Calculated properties

[PBE] rhombohedral AlGaO₃ [R3c], under biaxial strain of -2% in the (0001) plane: a-axis lattice constant = 4.841 Å, lattice parameter c = 13.51 Å, theoretical density = 5.259 g/cm3, mean nearest-neighbour distance = 1.881 Å, shortest O–neighbor distance in the first coordination shell = 1.872 Å, maximum first-shell bond length around oxygen = 2.097 Å
[AM05] Ba2AlNbO6 [Fm-3m]: minimum optical phonon frequency ω_min at the Γ point (imaginary modes negative) = 139.8 cm-1
[PET-MAD-S 1.6 (machine-learned potential)] monoclinic As₄Pd₃PtSr₂ [Cm], under biaxial strain of +2.4% in the (001) plane: strain energy per atom = 8.884 meV atom⁻¹, average in-plane normal stress (+ tensile, − compressive) = 2.891 GPa
[PBEsol] cubic AgAuSc₂ [Fm3̄m]: average volume per atom = 19.1 Å^3/atom
[PBE] trigonal Ge₃Si₂Sn [P3m1], -2.4% equibiaxial strain in (112̄0), other strain components zero: strain energy per atom = 14.28 meV atom⁻¹, average in-plane normal stress (+ tensile, − compressive) = -3.938 GPa
[PBE] cubic GaNb₃ [Pm3̄n], same cell size and shape as V₃Ga: density of states N(E) averaged over approximately EF ± 0.2 eV = 0.957 states/eV per atom
[r2SCAN] monoclinic B₄Co₂NiPt [Pm], under biaxial strain of -1% in the (100) plane: density of states N(E) averaged over approximately EF ± 0.2 eV = 0.486 states/eV per atom, strain energy per atom = 2.050 meV atom⁻¹, average in-plane normal stress (+ tensile, − compressive) = -3.781 GPa
[HSE06] tetragonal N₂SrTi [P4/nmm], under 10 GPa: theoretical minimum direct band gap = 1.763 eV [measured: N2SrTi (P4/nmm) at ambient pressure: band gap 1.63 eV (polycrystal, optical absorption edge)]
[PBE+D3(BJ)] trigonal In₂SSe [P3̄m1]: ΔEf = -0.53 eV/atom
[LDA] tetragonal BaCaO₈W₂ [I4̄], under 10 GPa: me* = 1.96 m_e
[r2SCAN] spinel CdY2Se4 [Fd-3m], +1.5% shear strain between [110] and [001]: mean nearest-neighbour distance = 2.725 Å, shortest Se–neighbor distance in the first coordination shell = 2.668 Å, maximum first-shell bond length around selenium = 2.861 Å
[r2SCAN] hexagonal Ge₃Si [P6₃mc], [0001]–[11̄00] shear strain: +4.5% (remark: without LO-TO splitting): highest Γ-point phonon frequency = 406 cm-1